Calculated properties

r2SCAN meta-GGA run on CsCl-type RhIn in Pm-3m finished: atomic volume = 16.4 Å³/atom; vs measured: volume = 16.32 Å³/atom (diffraction)
r²SCAN+rVV10 run on WOCl3 in P42/n finished: formation energy from the elements = -1.49 eV atom⁻¹; vs measured: WOCl3 (phase not stated): formation enthalpy = -694.1 kJ/mol (single crystal)
r2SCAN meta-GGA run on PmCo5 intermetallic in P6/mmm finished: formation energy from the elements = -0.03 eV atom⁻¹
r2SCAN meta-GGA run on Li3Cr2MoO6 (lithium chromium molybdenum oxide) in C2/m finished: formation energy from the elements = -2.25 eV atom⁻¹
r2SCAN meta-GGA run on GdBi2O4F in P4/mmm finished: maximum on-site magnetic moment = 6.88 Bohr magnetons, magnetization = 0.00 T, magnetic energy difference ΔE = E_other − EFM (lowest-energy other order) = -1 meV per magnetic atom
r2SCAN meta-GGA run on Mn2Fe2Co intermetallic in P4/nmm finished: magnetization M = 0.00 μB per atom
r2SCAN meta-GGA run on LuTa3B8 (lutetium tantalum boride) in P6/mmm finished: formation energy from the elements = -0.77 eV atom⁻¹
DFT (PBE) run on chernovite (YAsO4) finished: calculated E_gap = 3.85 eV